Computed values

Calculations on the (100) surface of Ga5P2As3 (No. 44) (film thickness 3.9 Å) with PBEsol yield an ionisation energy of 5.35 eV.
With PBE, we obtain for a Vac_Hf^{×} center (site 3 of 3) in HfSiC2 (No. 156) (calculated in a cell of 36 atoms) a mean outward NN displacement Δr around the defect of 0.115 angstrom and a maximum atomic displacement in the host lattice of 0.128 angstrom.
Calculations on Si2GeSn (No. 156) with LDA (remark: doubtful) yield a density of electronic states g(E) within roughly 0.2 eV on either side of the Fermi level of 0.047 states/eV per atom.
Calculations on a Vac_Al^{×} center (4-fold site) in theta-aluminum oxide (No. 12) (calculated in a cell of 30 atoms) with r²SCAN yield a net spin magnetization integrated over the cell of 3 μ_B and a maximum local spin moment of 0.714 μ_B.
With PBE, we obtain for the (001) surface of PdTeSe (No. 12) (film thickness 5.8 Å) a mean nearest-neighbour distance of 2.550 angstrom, a height difference between the highest and lowest nuclei in the film of 3.039 angstrom and a separation of the closest pair of atoms of 2.514 angstrom.
With PBEsol, we obtain for a Li_i^{×} center in CuZnO2 (No. 156) (calculated in a cell of 36 atoms) a density of electronic states g(E) within roughly 0.4 eV on either side of the Fermi level of 0.598 states/eV per atom.
Calculations on a Sb_Te center in WMoSe2Te2 (No. 187) (25% Sb substitution) with rev-vdW-DF2 yield a lattice parameter along the a axis of 3.375 angstrom, a cell length c of 13.75 angstrom, an avg. dopant–NN distance (3 neighbors) of 2.859 angstrom and a ΔV_atom/V_atom of -1.027 %.
With WC, we obtain for the (100) surface of AgAl5 (C2/m) (7.0 Å film) a calculated band gap of 0.00 eV.
With LDA, we obtain for an atomically thin sheet of WSSe (remark: doubtful) an ionisation energy of 6.02 eV.
With PET-MAD-S 1.6 (machine-learned potential), we obtain for PbCdTe2 (No. 166) a lowest optical phonon frequency at Γ (imaginary shown as negative) of 30.30 cm^-1.
With PBE, we obtain for RuRhO4 (No. 14) a lattice parameter along the a axis of 5.501 angstrom, a unit-cell edge length b of 4.527 angstrom, a cell length c of 5.515 angstrom and a β (conventional cell) of 111.1 degrees.
Calculations on an atomically thin sheet of PbTiCl3I3 (No. 143) (2 layers thick) with PBE+D3(BJ) (remark: doubtful) yield an electron affinity (EA) of 5.21 eV.
With PBE, we obtain for a (001)-oriented film of Ni2GeSi (≈12-Å-thick layer, indices in the ordered crystal's lattice basis) a density of electronic states g(E) within roughly 0.2 eV on either side of the Fermi level of 0.452 states/eV per atom.
Calculations on the (100) surface of Cu3In2AlO6 (C2/m) (7.1 Å film) with LDA yield an ionisation energy of 5.90 eV.
With PBE, we obtain for Mn substituting for Sc (site 3 of 3) in YScN2 (P3m1) (1 in 9) (remark: doubtful: the moment doesn't fit the electron count, so bands are partly filled on this k-mesh) a net spin magnetization integrated over the cell of 2.378 μ_B and a maximum local spin moment of 2.572 μ_B.
Calculations on the (11-20) surface of WSiC2 (No. 156) (film thickness 4.6 Å) with PBEsol yield a mean nearest-neighbour distance of 1.875 angstrom, a height difference between the highest and lowest nuclei in the film of 3.308 angstrom and a separation of the closest pair of atoms of 1.780 angstrom.
Calculations on ZrSiSe (P4/nmm) with PW91 yield a calculated E_gap (HOMO-LUMO) of 0.000 eV.
Calculations on the (100) surface of HfTiMo2Si4 (No. 12) (film thickness 6.3 Å) with PBEsol yield a work function φ of 4.05 eV.
With SevenNet-l3i5 (machine-learned potential), we obtain for a Vac_Ga^{×} center (site 3 of 3) in a sheet of AlGa5Se6 (36 atoms per supercell, pure elements as reference) a formation energy of 1.96 eV.
With PBEsol, we obtain for the (11-20) surface of CdHgZn2S4 (P3m1) (5.9 Å film) a mean nearest-neighbour distance of 2.320 angstrom, a height difference between the highest and lowest nuclei in the film of 4.427 angstrom and a separation of the closest pair of atoms of 2.236 angstrom.
With r2SCAN+D3(BJ)-ATM, we obtain for the (100) surface of Ag2S (silver sulphide) (No. 63) (film thickness 9.2 Å) a calculated band gap of 2.11 eV. As measured, bulk Ag2S (P21/c) has a band gap of 1.1 eV.
Calculations on Be4Se3S (No. 215) with PBE+D3(BJ) yield a calculated maximum gap around the Fermi energy of 2.797 eV and a calculated E_gap (HOMO-LUMO) of 2.797 eV.
Calculations on In2AlGaSb4 (No. 82) with HSE06 (remark: doubtful: it includes the strain energy of another functional's geometry) yield an energy of mixing ΔE_mix (reference states: InGaSb2 and InAlSb2, both in space group I-42d) of 0.691 meV atom⁻¹.
With PW91, we obtain for the (001) surface of Ni3Sn2 (No. 62) (film thickness 16.4 Å) (remark: doubtful: it includes the strain energy of another functional's geometry) a surface formation energy of 1.31 J/m2.
Calculations on half-Heusler ScAuSn (F-43m) with PBE yield a volume per atom of 23.0 Å³/atom. Measurements on it find a volume of 22.04 Å³/atom (diffraction).
With PBEsol, we obtain for Ta (Im-3m) a density of electronic states g(E) within roughly 0.2 eV on either side of the Fermi level of 1.308 states/eV per atom and a mean Fermi velocity ⟨v_F⟩ of 6.120 10⁵ m/s.
Calculations on a Cu_i^{×} center in Cu2Al3 (No. 164) (calculated in a cell of 45 atoms) with r²SCAN yield a density of electronic states g(E) within roughly 0.4 eV on either side of the Fermi level of 0.222 states/eV per atom.
Calculations on the (001) surface of YSc2N3 (No. 63) (film thickness 7.0 Å) with B3LYP yield a calculated direct gap E_g,dir of 1.802 eV.
With HSE06, we obtain for SiSeS (No. 24) a calculated band gap of 3.54 eV.
With RPBE, we obtain for a Bi_Te center (site 1 of 3) in Sn4Ge2Se3Te3 (No. 6) (1-in-6 replacement) (remark: doubtful: it includes the strain energy of another functional's geometry) an energy of substitution of 1.02 eV.
Calculations on a sheet of MnZnCl4 with PBEsol yield an ionisation energy of 6.39 eV.
With PET-OMat-S (machine-learned potential), we obtain for RbLi4La (No. 191) a lowest optical phonon frequency at Γ (imaginary shown as negative) of 39.88 cm^-1.